First-principles data

According to DFT (PBEsol), Fe2Co5Zn (space group I4/mmm) has a V/N of 11 Å³ per atom. At the DFT (PBEsol) level, Li2Ta2SeTe3 (space group P3m1) shows a lowest Γ-point phonon frequency excluding acoustic modes (imaginary reported as negative) of 31.66 cm^-1. At the DFT (PBEsol) level, Na2LiFeH6 (space group P-3m1) (spins parallel) shows a V/N of 11 Å³ per atom. According to MACE-MPA-0 (machine-learned potential), tetrapotassium cadmium hexachloride (space group R-3c) (+3% biaxial strain in the (0001) plane, other dimensions held) has a ΔE vs. the undeformed cell of 6.013 meV per atom and an average in-plane stress (tensile positive) of 0.975 GPa. According to DFT (r2SCAN), Ca2Ni3CuSiGe (space group P3m1) has an elastic constant C33 of 117.0 GPa, an elastic constant C44 of 20.72 GPa, a Poisson's ratio (Voigt–Reuss–Hill average) of 0.274, a polycrystalline longitudinal sound velocity of 5.295 km s⁻¹, a transverse elastic wave velocity in the polycrystal of 2.955 km s⁻¹ and a Debye temperature from elastic constants of 378.4 K. According to DFT (PBEsol), CsKGe2As2 (space group P3m1) has a V/N of 29 Å³ per atom. At the rVV10 level, C15H26O3S (space group P1) (at 0.5 GPa) shows a m_h* (harmonic average over directions) of 4.237 m0. According to PET-OMat-S (machine-learned potential), Ga3In3P2Sb4 (space group Cm) (+3% biaxial strain in the (001) plane) has a V/N of 31 Å³ per atom. According to DFT (r2SCAN), HfFeCoSi (space group P4222) has a calculated band gap E_g of 0.0 eV. At the r2SCAN+rVV10 level, C4H16Cl6N2Pt (space group Immm) shows a calculated minimum direct energy gap of 2.568 eV. According to hybrid DFT (HSE06), CuCd2InSe4 (space group I-42m) has a formation energy per atom of -0.7 eV atom⁻¹. At the hybrid DFT (HSE06) level, SrCaSe4 (space group P4/nbm) shows a calculated minimum direct energy gap of 2.225 eV and a median ħω of optical transitions of 6.080 eV. According to Vashishta (force field), 36H-carborundum (space group P3m1) (+2.25% shear strain between [0001] and [11-20]) has a ΔE vs. the undeformed cell of 2.043 meV per atom and a shear stress component of 2.757 GPa. At the DFT (r2SCAN) level, SrCrF4 (space group I4/mcm) (spins alternating (101) planes) shows a ρ_calc of 4.066 g/cc and a mean NN distance of 2.057 Å. In the lab, SrCrF4 (I-4c2) shows a density of 4.07 g/cm³ (X-ray density, X-ray diffraction). At the HSE06+D3 level, C10H14MgN4O8 (space group P-1) (-0.75% biaxial strain in the (001) plane) shows a longest H bond length in the first coordination shell of 1.083 Å. At the AM05 level, Sc3IrCu2Al3 (space group P-62m) shows a V/N of 17 Å³ per atom. At the DFT (PBEsol) level, BaYAgSe3 (space group Cmcm) shows a V/N of 26 Å³ per atom. In the lab, BaYAgSe3 (Cmcm) shows a volume of 26.36 Å³/atom (diffraction). At the HSE12s+SOC level, Ba4BiO6 (space group R-3c) shows a V/N of 19 Å³ per atom. At the DD-r2SCANH level, reidite (zirconium(IV) silicate) (at 12 GPa) shows a strong-absorption onset (α = 10 μm⁻¹) of 7.260 eV, a reflectance at 589 nm of 9.796 %, an optical constant n at 589 nm of 1.911, an imaginary part of the refractive index at 589 nm of 0.000, an optical constant n at 193 nm of 2.179 and an imaginary part of the refractive index at 193 nm of 0.000. As measured, ZrSiO4 (zircon, I41/amd) at ambient pressure has a refractive index of 1.95 (average). At the DFT-LDA level, Ti2Nb2MoNi (space group P4mm) (+3% biaxial strain in the (110) plane) shows a calculated band gap E_g of 0.0 eV. According to r2SCAN+D3(BJ), NbW3Se5Te3 (space group P3m1) has a V/N of 23 Å³ per atom. According to HSEsol, CdMg7S6Se2 (space group P3m1) (+3% biaxial strain in the (0001) plane) has a calculated band gap E_g of 3.2 eV. According to DFT (r2SCAN), TiNiPb (space group F-43m) (on the lattice of TiPtPb) has a G_VRH of 39.72 GPa, a polycrystalline Young's modulus (Hill) of 97.32 GPa, an elastic constant C11 of 116.4 GPa, an elastic constant C12 of 30.31 GPa and an elastic constant C44 of 37.66 GPa. According to DFT (PBEsol), RuNiPt5Al (space group Pmm2) has a DOS near E_F (about ±0.2 eV) of 1.314 states/eV per atom. At the r2SCAN+D3(BJ) level, Zr5S4Se6 (space group P3m1) shows a ρ_calc of 4.803 g/cc, a mean NN distance of 2.621 Å, a unit-cell parameter a of 3.739 Å, a lattice constant c of 30.22 Å and an average nearest-neighbor distance at the 6-coordinate Zr site of 2.639 Å. At the DFT (r2SCAN) level, IrCu8 (space group I4/mmm) shows a V/N of 12 Å³ per atom. According to vdW-DF-C09, Hf3Ta4N7 (space group C2/m) has a DOS near E_F (about ±0.4 eV) of 0.292 states/eV per atom. At the PET-MAD-S 1.6+D3(BJ) (machine-learned potential) level, Bi6Se4S2Te3 (space group C2/m) shows a lowest Γ-point phonon frequency excluding acoustic modes (imaginary reported as negative) of 42.51 cm^-1. According to PET-OMat-S (machine-learned potential), NaCu3Se2 (space group R-3m) has an elastic constant C11 of 19.99 GPa, an elastic constant C12 of 129.0 GPa, an elastic constant C13 of 26.23 GPa, an elastic constant C33 of 71.90 GPa and an elastic constant C44 of -2.65 GPa. At the DFT (r2SCAN) level, Hg3MgS4 (space group Amm2) shows a transverse elastic wave velocity in the polycrystal of 1.594 km s⁻¹ and a Debye temperature from elastic constants of 182.6 K. According to HSE06+BSE, Al4SiO4 (space group Cmc21) has a median ħω of optical transitions of 6.559 eV. At the HSE12 level, Hg2PoTe (space group P4/mmm) (+3% uniaxial strain along [110], other dimensions held) shows a calculated band gap E_g of 0.0 eV.